DFT results

With GGA-PBE, we obtain for Al6Ni5Co (No. 10) (-2.4% biaxial strain in the (001) plane) a volume of 11.8 Å³/atom.

With HSE, we obtain for rubidium hydroxide (RbOH) (No. 11) a theoretical band gap of 4.99 eV.

With GGA-PBEsol, we obtain for Ba3Ga3Si2VO14 (P321) (remark: doubtful) a hole mass (harmonic mean over directions) of 2.831 m_e.

With PBE+D3, we obtain for lutetium fluoride (LuF3) (No. 164) (-3.6% uniaxial strain along [0001]) an energy relative to the unstrained cell of 19.78 meV/atom and a uniaxial stress, positive in tension of -13.18 GPa.

With Buckingham (force field), we obtain for rutile (titanium dioxide) a volume of 10.1 Å³/atom. Measurements on it find a volume of 10.40 Å³/atom (diffraction).

Calculations on In5Sb4As (No. 44) with PET-MAD-S 1.6 (machine-learned potential) yield an energy of formation of -0.26 eV/atom.

With SevenNet-l3i5 (machine-learned potential), we obtain for TaSr3LiO6 (No. 167) an energy of formation of -2.83 eV/atom.

Calculations on AlTi3N4 (No. 12) with GGA-PBE yield a density of states within about 0.2 eV of the Fermi level of 0.401 states/eV per atom.

With PW91, we obtain for Ta5Ti3C4 (No. 156) (-1.5% uniaxial strain along [0001]) (remark: doubtful: the average over energy may be far from the value at the Fermi level itself, and can even change the other way) a density of states within about 0.4 eV of the Fermi level of 0.617 states/eV per atom.

Calculations on TaTi3Si3Ge (No. 6) with GGA-PBE yield an energy of formation of -0.62 eV/atom.

With r²SCAN, we obtain for Mn5Si3 (P63/mcm) (-3% biaxial strain in the (0001) plane) a density of states within about 0.4 eV of the Fermi level of 0.939 states/eV per atom, an energy relative to the unstrained cell of 35.75 meV/atom and a mean in-plane stress, positive in tension of -17.49 GPa.

With GGA-PBEsol, we obtain for Zr2SiGe (No. 47) a volume of 18.1 Å³/atom.

Calculations on NiPtAg2 (No. 156) with PW91 yield a theoretical band gap of 0.00 eV.

With LDA, we obtain for iron selenide (FeSe) (No. 67) (+3% uniaxial strain along [010], other dimensions held) a density of states within about 0.4 eV of the Fermi level of 0.640 states/eV per atom and a largest spin moment on one atom of 2.024 μB.

Calculations on 2H-gallium phosphide with GW (G₀W₀@LDA) yield a theoretical smallest direct gap of 1.953 eV. Measurements on GaP (P63mc) find a band gap of 2.19 eV (nanostructure, film, 10 K, photoluminescence excitation).

Calculations on TlZnLa (No. 194) with MACE-MPA-0 (machine-learned potential) yield a volume of 25.8 Å³/atom.

Calculations on InNa5Se2S2 (No. 4) (+1% uniaxial strain along [001]) with GGA-PBEsol yield a hole mass (harmonic mean over directions) of 0.557 m_e, an energy relative to the unstrained cell of 0.113 meV/atom and a uniaxial stress, positive in tension of 0.212 GPa.

With GGA-PBEsol, we obtain for CrZrHfN3 (No. 156) (-0.75% uniaxial strain along [1-100]) a mean transverse strain of 0.212 %.

Calculations on RhNiCuAl3 (Amm2) with AM05 yield a volume of 12.6 Å³/atom.

With GGA-PBE, we obtain for a sheet of Mo2VS4Se2 a density of states within about 0.2 eV of the Fermi level of 0.511 states/eV per atom.

Calculations on InAlSc8N10 (No. 166) (at 12 GPa) with GGA-PBE yield a volume of 10.8 Å³/atom.

With GGA-PBE, we obtain for Cd2SeTe (R3m) a volume of 33.0 Å³/atom.

With HSE03, we obtain for MgGe2PbO5 (No. 156) a theoretical band gap of 0.00 eV.

With GGA-PBE, we obtain for NiAl (R-3m) (+0.8% biaxial strain in the (0001) plane) a lowest optical phonon at the zone centre (negative if imaginary) of 191.9 cm⁻¹.

Calculations on V2W2Se3Te5 (No. 156) (spins alternating (0001) planes) with rev-vdW-DF2 yield a volume of 23.3 Å³/atom.

Calculations on SnTaSr2O6 (No. 123) (at 10 GPa) with r²SCAN yield a density of states within about 0.2 eV of the Fermi level of 0.264 states/eV per atom.

Calculations on Bi2IrCoO6 (P4mm) with rev-vdW-DF2 yield a density of states within about 0.2 eV of the Fermi level of 0.556 states/eV per atom, a spin polarisation near the Fermi level of -36.98 % and a largest spin moment on one atom of 1.079 μB.

Calculations on AlHf6SiC4 (No. 187) with GGA-PBEsol yield an energy of formation of -0.88 eV/atom.

With GGA-PBEsol, we obtain for WC-type niobium nitride a density of 8.341 g/cm³, a mean distance to the nearest neighbour of 2.215 Å, a lattice constant a of 2.934 Å, a lattice constant c of 2.856 Å and a mean distance from the Nb site to its 6 nearest neighbours of 2.215 Å. In experiments on it, a = 2.95, c = 2.772 Å (WC type, N-deficient, NbN0.80-NbN0.90). In experiments on NbN (phase not stated), the density is 8470 kg/m³.

With MACE-MPA-0 (machine-learned potential), we obtain for NiPtFe2 (No. 47) a lowest optical phonon at the zone centre (negative if imaginary) of 118.1 cm⁻¹.

With SevenNet-0 (machine-learned potential), we obtain for B4 magnesium selenide a lowest optical phonon at the zone centre (negative if imaginary) of 64.97 cm⁻¹.

Calculations on CaCo4Ga8 (I4/mmm) with GGA-PBE yield an energy of formation of -0.29 eV/atom.